Compound; Symmetry; System; Functional; Remark; Result; experiment
GaN; -; -; r²SCAN; -; theoretical band gap E_g 2.31 eV; band gap = 3.39 eV (2H, 300 K)
PbGe3; P-6m2, hexagonal; using the SnGe3 cell parameters; MACE-MPA-0 (machine-learned potential); without LO-TO splitting; top zone-centre optical mode 270 cm^-1; -
K2Hg3Si2S8; C2; -; GGA-PBEsol; -; average volume per atom 25.0 A^3/atom; -
Ga2NAs; R3m, rhombohedral; -; GGA-PBEsol; -; "ρ 5.687 g/cm3; mean nearest-neighbour distance 2.090 Å; length of lattice vector a 3.578 Å; unit cell dimension c 18.05 Å; mean distance between the arsenic site and the 4 closest atoms 2.369 Å"; -
Cu3S2Se; P-6m2, hexagonal; -; GGA-PBE; -; average volume per atom 18.5 A^3/atom; -
VTiSi4; Amm2, orthorhombic; -; PET-OMat-S (machine-learned potential); -; average volume per atom 13.7 A^3/atom; -
L12 Ag3Mg; -; -; GGA-PBEsol; -; average volume per atom 16.9 A^3/atom; volume = 17.34 Å³/atom (diffraction)
GaZrHf; Ima2, orthorhombic; -; GGA-PBE; -; theoretical band gap E_g 0.00 eV; -
BaCaF4; P4/mmm; +1% biaxial strain in the (001) plane; r²SCAN; -; "length of lattice vector a 4.114 Å; unit cell dimension c 5.920 Å; ρ 4.200 g/cm3; mean nearest-neighbour distance 2.477 Å; min. F–1NN distance 2.447 Å; longest center-to-vertex distance in the F coordination polyhedron 2.909 Å"; -
InAl3P2As2; Pmm2; -0.8% uniaxial strain along [100]; HSE06@PBE; -; theoretical band gap E_g 1.72 eV; -
CdZn3S3Se; Cm; +0.8% biaxial strain in the (001) plane; Stillinger-Weber (force field); -; "strain energy E_s 1.114 meV atom⁻¹; mean biaxial stress (tension positive) 0.976 GPa"; -
hexagonal diamond Si; P63/mmc, hexagonal; +1.2% equibiaxial strain in (0001); GGA-PBEsol; without LO-TO splitting; top zone-centre optical mode 497 cm^-1; unstrained Si (4-layer polytype, P63/mmc): highest zone-centre phonon = 516 cm⁻¹ (powder, Raman at room temperature)